Ga2Al3N5 (space group R3m)
functional: r2SCAN
lattice constant a: 3.128 Å
length of lattice vector c: 38.31 Å
D_calc: 4.458 g/cm^3
average nearest-neighbor distance: 1.899 Å
minimum first-shell coordination distance d_min of Al: 1.882 Å
longest Al–neighbour distance in the first coordination sphere: 1.907 Å

tetragonal Zn3CdO4 (space group P-4m2)
functional: PET-OMat-S+D3(BJ) (machine-learned potential)
lowest optical-branch frequency at the BZ center (negative for an imaginary mode): 61.93 cm^-1
average κL at 300 K: 14.90 W/(m·K)
κL perpendicular to c at 300 K: 18.22 W/(m·K)
lattice thermal conductivity in the c direction at 300 K: 8.275 W/(m·K)
directionally averaged lattice thermal conductivity at 300 K without isotope scattering: 15.93 W/(m·K)

tetragonal Sn2Ru (space group I4/mcm), (110) plane strained biaxially by +1%
functional: r2SCAN
lowest optical-branch frequency at the BZ center (negative for an imaginary mode): 75.84 cm^-1

tetragonal TlRb3Cl4 (space group I4/mmm), (100) plane strained biaxially by +3%, remaining dimensions unchanged
functional: r2SCAN
remark: without LO-TO splitting
highest optical phonon frequency at Γ: 131 cm^-1

rhombohedral lanthanum ferrite, pressurized to 7.5 GPa
functional: HISS
largest single-site spin moment (m_max): 4.221 μB
experiment: LaFeO3 (orthorhombic perovskite, Pnma) at ambient pressure: ordered moment 4.6 μB (for Fe)

tetragonal beryllium sulfide (space group P4/nmm)
functional: PET-MAD-S 1.6+D3(BJ) (machine-learned potential)
average κL at 300 K: 49.08 W/(m·K)
κL perpendicular to c at 300 K: 73.01 W/(m·K)
lattice thermal conductivity in the c direction at 300 K: 1.212 W/(m·K)
directionally averaged lattice thermal conductivity at 300 K without isotope scattering: 50.21 W/(m·K)

hexagonal LiRbO2 (space group P63/mmc)
functional: LDA
lowest optical-branch frequency at the BZ center (negative for an imaginary mode): -136.6 cm^-1
⟨ε∞⟩: 3.104
long-wavelength index of refraction (isotropic average): 1.762
double refraction (ne − no): 0.198

hexagonal AlRuTa (space group P-62m)
functional: PBEsol
lowest optical-branch frequency at the BZ center (negative for an imaginary mode): 104.3 cm^-1
basal-plane resistivity due to electron-phonon scattering at 300 K: 101.7 μΩ·cm
e-ph resistivity at 300 K (I ∥ c): 131.8 μΩ·cm
λep: 0.783
average distance an electron travels between collisions at 300 K: 3.619 nm

rhombohedral Si4GeSn3 (space group R3m)
functional: TM
remark: doubtful: it includes the strain energy of another functional's geometry
ΔEf: 0.17 eV atom⁻¹

trigonal GaCsAsH (space group P3m1)
functional: PBEsol
calculated smallest valence-to-conduction band gap at the same k-point: 0.878 eV

monoclinic Tl5Br3I2 (space group C2/m)
functional: r2SCAN
volume per atom: 40.1 Å^3/atom

hexagonal Zn3Ru2La (space group P6/mmm)
functional: PBEsol
elastic stiffness c33: 254.2 GPa
elastic stiffness c44: 62.36 GPa
Drude plasma energy ħω_p averaged over directions: 4.135 eV
basal-plane Drude plasma energy ħω_p: 2.904 eV
ħω_p,c: 5.867 eV
mean ρ0 × λ over crystal directions: 13.91 10⁻¹⁶ Ω m²

orthorhombic tin triphosphide (space group Pmm2)
functional: vdW-DF3-opt2
ΔEf: 0.08 eV atom⁻¹

orthorhombic Al2SSe2 (space group Imm2)
functional: r²SCAN+D4
calculated smallest valence-to-conduction band gap at the same k-point: 2.666 eV

cubic CuPdYMg (space group F-43m)
functional: M06-SX
average DOS within approximately ±0.2 eV of the Fermi level: 0.525 states/eV per atom
mean Fermi velocity ⟨vF⟩: 7.904 10⁵ m/s

rhombohedral Nb3Ti2 (space group R-3m)
functional: PBEsol
average DOS within approximately ±0.2 eV of the Fermi level: 1.536 states/eV per atom
shear modulus (VRH average): 38.15 GPa
Young's modulus E in the Hill approximation: 105.7 GPa
elastic stiffness c11: 208.0 GPa
elastic stiffness c12: 124.5 GPa
elastic stiffness c13: 131.9 GPa